compound	space group	system	functional	remark	result	measured
Ti2GeC MAX phase	P63/mmc	-	HSE06+D3	-	elastic constant C33 362 GPa; elastic constant C44 160 GPa; elastic constant C66 130 GPa	-
cubic potassium manganese trifluoride	-	-	PBE0	-	lattice constant a 4.208 Å	a = 4.191 Å (cubic perovskite, 298 K)
δ-yttrium sesquisulfide	-	-	r2SCAN+D4	-	energy of formation -2.42 eV/atom	formation enthalpy = -1180 kJ/mol (298 K)
Ba5B3O9F	No. 62	at the r²SCAN equilibrium geometry	LC-ωPBE	-	theoretical band gap 11.11 eV	optical gap = 5.3 eV (orthorhombic, Sr5(BO3)3F type, single crystal, 300 K, optical absorption)
Bi4GeTe7	No. 164	structure relaxed with r2SCAN+rVV10	G0W0 and the Wannier-Mott model, for the lowest exciton, which may be dark or indirect	with the binding by the Wannier–Mott model	theoretical optical gap 0.99 eV	band gap = 0.22 eV (0 K)
calcite-type FeBO3	R-3c	-	BLYP	without LO-TO splitting	top optical phonon 1138 cm-1	-
D019 lanthanum trialuminide	-	-	SCAN	-	energy of formation -0.48 eV/atom	formation enthalpy = -176 kJ/mol, or -0.456 eV/atom (powder, direct calorimetry)
barium zinc tungstate	No. 225	-	r2SCANh	-	electronic permittivity 4.36	-
chalcopyrite cadmium silicon diarsenide	-	-	r2SCAN meta-GGA	-	electronic permittivity 11.3	electronic permittivity = 11.6 (in the basal plane)
trinickel tellurate	No. 146	based on the r²SCAN + U crystal structure	G0W0 from r2SCAN	-	theoretical band gap 2.74 eV	band gap = 2.6 eV (single crystal, optical transmittance)
CuAg3S2	No. 141	-	r2SCAN meta-GGA	-	energy of formation -0.13 eV/atom	-
B1 lead(II) selenide	-	-	r2SCAN0	-	isotropic shear modulus 31.4 GPa; isotropic Young's modulus 78.9 GPa; isotropic Poisson's ratio 0.258; elastic constant C11 134 GPa; elastic constant C12 14.4 GPa; elastic constant C13 14.4 GPa	shear modulus = 25.9 GPa (clausthalite), Young's modulus = 64.3 GPa (polycrystal, PECS sintered, resonant ultrasound spectroscopy), Poisson's ratio = 0.29 (300 K, from measured sound speeds, ultrasonic pulse-echo), C11 = 117.8 GPa (cubic, single crystal, 298 K), C12 = 19 GPa (cubic)